Calculated properties

trigonal MgCO<sub>3</sub> (magnesium carbonate) (P321, trigonal), +2% uniaxial strain along [0001]
functional: PBEsol
energy relative to the unstrained cell: 1.422 meV/atom
uniaxial stress, positive in tension: 2.751 GPa

hexagonal La<sub>2</sub>AgSi<sub>3</sub> (P-6m2, hexagonal)
functional: r2SCAN
resistivity from phonons at 300 K (in the basal plane): 41.24 μΩ cm
resistivity from phonons at 300 K (along c): 313.2 μΩ cm
electrons' mean free path at 300 K: 3.331 nm

orthorhombic KNa<sub>2</sub>H<sub>3</sub> (Immm, orthorhombic)
functional: r2SCAN+D4
static permittivity: 11

hexagonal BaCuAs (P-6m2, hexagonal), on the lattice of BaCuP
functional: vdW-DF2
remark: without LO-TO splitting
top optical phonon: 178 cm-1

tetragonal LaCoNiP<sub>2</sub> (I-4m2, tetragonal), -1% biaxial strain in the (001) plane
functional: HSE06
density of states within about 0.2 eV of the Fermi level: 0.336 states/eV per atom
spin polarisation near the Fermi level: -5.18 %
largest spin moment on one atom: 1.724 μB
energy relative to the unstrained cell: 1.962 meV/atom
mean in-plane stress, positive in tension: -1.693 GPa

BaP4 (P21/c)
functional: PET-OMAD-S (machine-learned potential)
remark: doubtful: it relaxed to a cell whose proportions differ from the given one's by over 8%
shear modulus (Hill average): 15.85 GPa
Young's modulus (Hill average): 41.51 GPa
Poisson's ratio (Hill average): 0.309
longitudinal speed of sound in a polycrystal: 4.186 km/s
transverse speed of sound in a polycrystal: 2.200 km/s
elastic Debye temperature: 245.7 K

monoclinic La<sub>2</sub>CrMoO<sub>8</sub> (C2, monoclinic)
functional: PBEsol
highest zone-centre vibration of the computed cell: 813.6 cm⁻¹
largest spin moment on one atom: 1.385 μB

monoclinic Cu<sub>2</sub>Au<sub>2</sub>Ag (C2/c, monoclinic)
functional: EAM (force field)
remark: without LO-TO splitting
top optical phonon: 198 cm-1

trigonal Mg<sub>2</sub>SiO<sub>4</sub> (magnesium orthosilicate) (P-3m1, trigonal), +1% biaxial strain in the (0001) plane
functional: PBEsol
volume: 11 Å³/atom
experiment: unstrained Mg2SiO4 (Pnma): volume 10.37 Å³/atom (diffraction)

tetragonal KC<sub>2</sub>S<sub>2</sub> (I4/mmm, tetragonal)
functional: optB88-vdW
remark: without LO-TO splitting
top optical phonon: 1422 cm-1

AlB2-type scandium diboride (P6/mmm, hexagonal)
functional: PBEsol
phonon-limited resistivity at 300 K: 8 μΩ cm
experiment: resistivity 55 μΩ cm

orthorhombic I<sub>4</sub>Br<sub>3</sub>F (Imm2, orthorhombic)
functional: PBEsol+D3
remark: doubtful: it relaxed to a cell whose proportions differ from the given one's by over 8%
mean electron mass: 0.35 m_e

monoclinic SrSc<sub>2</sub>O<sub>4</sub> (strontium scandate) (P2<sub>1</sub>/m, monoclinic)
functional: AM05
remark: doubtful
hole mass (harmonic mean over directions): 1.045 m_e

tetragonal Sr<sub>2</sub>AuO<sub>4</sub> (I4/mmm, tetragonal)
functional: HSE06
volume: 15 Å³/atom

orthorhombic K<sub>2</sub>AgSb (Cmcm, orthorhombic), -2.25% uniaxial strain along [100], other dimensions held
functional: WC
energy relative to the unstrained cell: 2.228 meV/atom
uniaxial stress, positive in tension: -1.002 GPa

1T-manganese diselenide, +0.75% biaxial strain in the (0001) plane
functional: LDA
calculated band gap: 0.0 eV

tetragonal ordered ZnSn<sub>0.5</sub>Si<sub>0.5</sub>As<sub>2</sub> (I-42m, tetragonal), at 0.5 GPa
functional: HSE06
lowest optical phonon at the zone centre (negative if imaginary): 71.02 cm⁻¹

tetragonal Cs<sub>2</sub>AgCl<sub>7</sub> (I4/mmm, tetragonal)
functional: BEEF-vdW
lowest optical phonon at the zone centre (negative if imaginary): 30.58 cm⁻¹

rhombohedral PbSnSSe (R3m, rhombohedral), at 1 GPa
functional: PET-OMAD-S (machine-learned potential)
lowest optical phonon at the zone centre (negative if imaginary): 42.20 cm⁻¹

orthorhombic Sc<sub>3</sub>Pt<sub>2</sub>Al (Immm, orthorhombic), -2% biaxial strain in the (001) plane
functional: PBEsol
remark: without LO-TO splitting
top optical phonon: 392 cm-1

monoclinic K<sub>2</sub>Pb<sub>2</sub>Se<sub>3</sub> (C2/m, monoclinic)
functional: PBEsol
calculated band gap: 1.2 eV

AuInSn (P63mc)
functional: HISS
calculated band gap: 0.0 eV

orthorhombic HfV<sub>5</sub> (Cmmm, orthorhombic), on the lattice of NbV5
functional: BLYP
density of states within about 0.2 eV of the Fermi level: 1.669 states/eV per atom

orthorhombic ordered Si<sub>0.5</sub>Sn<sub>0.5</sub> (Pmma, orthorhombic), at 8 GPa
functional: HSE06
calculated band gap: 0.0 eV